Simulation summary

WGeSi (space group I4mm, no. 107) ((001) plane strained biaxially by +1.5%) was studied in GGA-PBE, where its density of states within about 0.2 eV of the Fermi level equals 0.150 states/eV per atom, its mean Fermi velocity equals 4.688 10⁵ m/s, its energy relative to the unstrained cell equals 8.791 meV/atom and its mean in-plane stress, positive in tension equals 6.329 GPa. AlGa2BAs4 (space group Pm, no. 6) (-1.5% [100] uniaxial strain) was studied in GGA-PBE, where its calculated smallest direct gap equals 0.629 eV. Within LDA, Ba2ZrTiO6 (space group P4/mmm) (remark: doubtful) is found to have a hole mass (harmonic mean over directions) of 1.251 m_e. Within GGA-PBEsol, MnTe (space group Fm-3m, no. 225) (remark: not the ground state) is found to have a density of states within about 0.2 eV of the Fermi level of 0.748 states/eV per atom, a mean Fermi velocity of 5.205 10⁵ m/s, a spin polarisation near the Fermi level of -36.32 % and a largest spin moment on one atom of 3.877 μB. Measurements on MnTe (NiAs type, P63/mmc) find an ordered moment of 5 μB (for Mn). Within GGA-PBE, rock-salt BP is found to have a density of states within about 0.2 eV of the Fermi level of 0.376 states/eV per atom, a mean Fermi velocity of 10.99 10⁵ m/s and an energy relative to the wurtzite structure of 1054 meV/atom. PtHfSe4 (space group P-3m1, no. 164) (under biaxial strain of -2.25% in the (0001) plane, other dimensions fixed) was studied in rev-vdW-DF2, where its density of states within about 0.2 eV of the Fermi level equals 0.130 states/eV per atom, its energy relative to the unstrained cell equals 12.92 meV/atom and its mean in-plane stress, positive in tension equals -4.034 GPa. AlGaYN3 (space group Imm2, no. 44) was studied in GGA-PBE, where its volume equals 11.2 Å³ per atom. Within PET-MAD-S 1.6 (machine-learned potential), Ga5InAs2Sb4 (space group P3m1, no. 156) is found to have a shear modulus (Hill average) of 30.68 GPa, a Young's modulus (Hill average) of 76.91 GPa, an elastic constant C11 of 97.07 GPa, an elastic constant C12 of 31.66 GPa, an elastic constant C13 of 25.56 GPa and an elastic constant C33 of 108.4 GPa. ZnCu2Ni (space group P4/mmm, no. 123) ((001) plane strained biaxially by +2%) was studied in GGA-PBEsol, where its volume equals 11.6 Å³ per atom. Experiment gives unstrained ZnCu2Ni (P4/mmm) a volume of 12.01 Å³/atom (diffraction). Within LAK, AuAg3Sn4 (space group P2/m) is found to have a density of states within about 0.2 eV of the Fermi level of 0.331 states/eV per atom. Within r²SCAN, HfTiCrN3 (space group I4mm, no. 107) (+6.75% shear deformation between [110] and [001]) is found to have a density of states within about 0.2 eV of the Fermi level of 0.360 states/eV per atom, a spin polarisation near the Fermi level of 0.06 % and a largest spin moment on one atom of 2.695 μB. Within GGA-PBE, AlGa2ScO6 (space group R3, no. 146) ((0001) plane strained biaxially by +3%) (remark: doubtful) is found to have an energy relative to the unstrained cell of 22.43 meV/atom. SiO2 (space group P6222) (-0.5% uniaxial strain along [0001]) was studied in GGA-PBE (remark: doubtful), where its lowest optical phonon at the zone centre (negative if imaginary) equals -39.20 cm⁻¹. CrO3 (space group Ama2, no. 40) (+1% [100] uniaxial strain) was studied in optB88-vdW (remark: doubtful), where its electron effective mass equals 7.18 electron masses. Within LDA, PdAgLi2 (space group Fm-3m, no. 225) is found to have a formation energy of -0.33 eV per atom. GeSi3O8 (space group C2/m) (+2% biaxial strain in the (010) plane) was studied in r²SCAN, where its longest distance from Ge to its first shell of neighbours equals 1.941 Å and its strain normal to the (010) plane equals -0.984 %. Within r²SCAN, TiFeLiO4 (space group C2, no. 5) (remark: doubtful: it includes the strain energy of another functional's geometry) is found to have a formation energy of -2.53 eV per atom. Within MACE-MPA-0 (machine-learned potential), delta-WN (under 10 GPa pressure) is found to have a volume of 9.7 Å³ per atom. As measured, WN (P-6m2) at ambient pressure has a volume of 10.23 Å³/atom (diffraction). Within r²SCAN, Zn2PbGe2 (space group I4/mmm, no. 139) is found to have a volume of 20.3 Å³ per atom. Within HSE06@PBE, Zn4CdMgO6 (space group Cm, no. 8) (-2.4% [010] uniaxial strain) is found to have a calculated band gap of 2.30 eV. Within GGA-PBEsol, Ru2B3 (space group P63/mmc) (+1% biaxial strain in the (0001) plane) is found to have a lattice constant a of 2.920 Å, a lattice constant c of 12.70 Å, a density of 8.307 g/cm³, a mean distance to the nearest neighbour of 2.052 Å, a shortest distance from B to its first shell of neighbours of 1.862 Å and a longest distance from B to its first shell of neighbours of 2.189 Å. Measurements on unstrained Ru2B3 (P63/mmc) find a = 2.905, c = 12.816 Å (neutron powder diffraction). Measurements on unstrained Ru2B3 (hexagonal, P63/mmc) find a density of 8.32 g/cm³ (theoretical density from lattice). GeSn (space group Fm-3m) was studied in r²SCAN, where its volume equals 23.6 Å³ per atom. CaSn3Se2S2 (space group P4/mmm) (+2% biaxial strain in the (001) plane) was studied in PET-OMAD-S (machine-learned potential), where its energy relative to the unstrained cell equals 7.978 meV/atom and its mean in-plane stress, positive in tension equals 2.478 GPa. Within GGA-PBE, Ge2ZrSiO6 (space group P4/mmm) is found to have a formation energy of -1.84 eV per atom. Within GGA-PBE, Ni3CoSi4 (space group Pm, no. 6) (under biaxial strain of +4.5% in the (010) plane, other dimensions fixed) is found to have a density of states within about 0.2 eV of the Fermi level of 0.334 states/eV per atom, an energy relative to the unstrained cell of 50.53 meV/atom and a mean in-plane stress, positive in tension of 13.71 GPa. Within mBJ, NaO (space group P-62m, no. 189) (under biaxial strain of -2.4% in the (11-20) plane, other dimensions fixed) is found to have a calculated smallest direct gap of 5.506 eV. Within r2SCAN+D4, BiTe (space group R-3m, no. 166) is found to have a volume of 32.7 Å³ per atom. Measurements on BiTe (P-3m1) find a volume of 33.94 Å³/atom (diffraction). Al2Tl2AuCo (space group R-3m, no. 166) was studied in GGA-PBE, where its density equals 9.179 g/cm³, its mean distance to the nearest neighbour equals 2.599 Å, its lattice constant a equals 4.219 Å, its lattice constant c equals 25.30 Å and its mean distance from the Tl site to its 7 nearest neighbours equals 3.019 Å. Sn3Sb (space group Pm, no. 6) (at the lattice parameters of Bi3Sb) was studied in r²SCAN (remark: doubtful), where its mean Fermi velocity equals 7.174 10⁵ m/s. Within GGA-PBE, rock-salt NiO (remark: not the ground state; doubtful) is found to have a spin polarisation near the Fermi level of 9.08 %, a shear modulus (Hill average) of 50.18 GPa, a Young's modulus (Hill average) of 136.9 GPa, an elastic constant C11 of 221.7 GPa, an elastic constant C12 of 141.9 GPa and an elastic constant C44 of 58.50 GPa. Measurements on it find a shear modulus of 90.8 GPa (at 298 K, from the elastic constants), a Young's modulus of 231.9 GPa (single crystal, 298 K), a C11 of 271 GPa (298 K, ultrasonic), a C12 of 125 GPa and a C44 of 110 GPa (298 K, experiment quoted from du Plessis et al. 1971). AlGa2PAs2 (space group Pm, no. 6) was studied in GGA-PBE, where its bulk modulus equals 68 GPa. Within GGA-PBEsol, ordered Hf0.8Ti0.2N (space group C2/m, no. 12) is found to have a density of states within about 0.2 eV of the Fermi level of 0.351 states/eV per atom.